Compound	Space group	System	Method	Result	experiment
C5H9NO6S	P-1	+3% uniaxial strain along [001]	r²SCAN+D4	theoretical band gap 3.51 eV	-
monoclinic magnesium tin nitride	Cm, no. 8	-	SevenNet-l3i5+D3(BJ) (machine-learned potential)	formation energy -0.46 eV/atom	-
HfSi5N8	I-4	+2% biaxial strain in the (001) plane	DFT-r2SCAN	volume 10.6 Å³/atom	-
trigonal Ga4AlBP6	P3m1, no. 156	-	DFT-HSE06	mean electron effective mass 0.25 m_e	-
cubic hafnium orthosilicate	F-43m, no. 216	+2.4% strain applied along the [110] axis	AM05	volume 23.2 Å³/atom	unstrained HfSiO4 (I41/amd): volume 10.73 Å³/atom (diffraction)
tetragonal BaRuPF	P4/nmm, no. 129	+2% strain applied along the [100] axis	DFT (LDA)	density of states within about 0.2 eV of the Fermi level 0.325 states/eV per atom	-
rhombohedral HgBiAsSe	R3m, no. 160	-	rMGGAC	theoretical smallest direct gap 0.920 eV	-
rhombohedral Cu3NbSe3Te	R3m, no. 160	-	DFT (LDA)	volume 21.7 Å³/atom	-
triclinic Cu2InAlS2Se2	P1, no. 1	at a pressure of 1.5 GPa	DFT-HSE06	mean electron effective mass 0.18 m_e	-
tetragonal HfZrIr2Co2Tl2	P-4m2, no. 115	-	PBEsol+SOC	density of states within about 0.2 eV of the Fermi level 0.406 states/eV per atom; largest spin moment on one atom 0.986 μB; largest orbital moment on one atom, in size 0.038 μB	-
monoclinic In2GaPAs2	Pm, no. 6	-	DFT-PBEsol	volume 25.4 Å³/atom	-
Mn2Fe3Ni2	I4mm	-	MEAM (force field)	volume 11.7 Å³/atom	-